DFT results

Formula, Symmetry, System, Functional, Remark, Result, experiment
β1-PdZn, -, "uniaxial ε_[001] = +1.6%, ε_⊥ = 0", PBE, -, density of states within about 0.2 eV of the Fermi level 0.217 states/eV per atom; mean Fermi velocity 11.60 10⁵ m/s, -
NaLiCo2O4, Pmm2, -2.4% uniaxial strain along [001], PBEsol, doubtful, density of states within about 0.2 eV of the Fermi level 0.422 states/eV per atom, -
Ta2Br, C2/m, -, LAK, -, density of states within about 0.2 eV of the Fermi level 0.713 states/eV per atom; mean Fermi velocity 3.929 10⁵ m/s, -
HTa2, C2/m, -, PBE, -, density of states within about 0.2 eV of the Fermi level 0.530 states/eV per atom; mean Fermi velocity 5.367 10⁵ m/s, -
WTiS3Se, P3m1, at 1.5 GPa, rev-vdW-DF2, -, density of states within about 0.2 eV of the Fermi level 0.282 states/eV per atom, -
MoSe4Sn, P-6m2, +0.75% (0001) biaxial strain, LDA (VWN), -, density of states within about 0.2 eV of the Fermi level 0.323 states/eV per atom, -
NaS, Pm-3m, -, LDA, -, density of states within about 0.2 eV of the Fermi level 0.804 states/eV per atom; mean Fermi velocity 5.495 10⁵ m/s; energy relative to the P-62m structure 328.5 meV/atom, -
Ge2SbScTe2, P4mm, +0.5% (001) biaxial strain, PBE, doubtful, density of states within about 0.2 eV of the Fermi level 0.489 states/eV per atom, -
Mn2NdSi2, I4/mmm, under uniaxial strain of -1% in the [001] direction, r2SCAN, -, density of states within about 0.2 eV of the Fermi level 0.629 states/eV per atom; spin polarisation near the Fermi level -31.80 %; largest spin moment on one atom 2.669 μB, "unstrained Mn2NdSi2 (I4/mmm): ordered moment = 2.83 μB (for Nd, 1.6 K, neutron diffraction)"
InSbTe3, Immm, -, PBEsol, doubtful, density of states within about 0.2 eV of the Fermi level 0.403 states/eV per atom, -
Ag2AuIn, Fm-3m, under 3 GPa, WC, -, density of states within about 0.2 eV of the Fermi level 0.252 states/eV per atom; mean Fermi velocity 13.95 10⁵ m/s, -
BiCuO2, R-3m, -, SCAN, doubtful, density of states within about 0.2 eV of the Fermi level 0.104 states/eV per atom, -
Hf2Zr2C3N, R3m, +1% uniaxial strain along [0001], AM05, -, density of states within about 0.2 eV of the Fermi level 0.165 states/eV per atom, -
AlC2CdZr4, P-6m2, +1.5% (0001) biaxial strain, LDA, -, density of states within about 0.2 eV of the Fermi level 0.617 states/eV per atom, -
ordered W0.25Mo0.75, P2/m, "(001) biaxial strain, ε_∥ = +3%, ε_⊥ = 0", PBEsol, -, "density of states within about 0.2 eV of the Fermi level 0.590 states/eV per atom; energy relative to the unstrained cell 52.32 meV/atom; mean in-plane stress, positive in tension 17.16 GPa", -
TaAs, Fm-3m, -, PW91, -, density of states within about 0.2 eV of the Fermi level 0.835 states/eV per atom; mean Fermi velocity 5.860 10⁵ m/s, -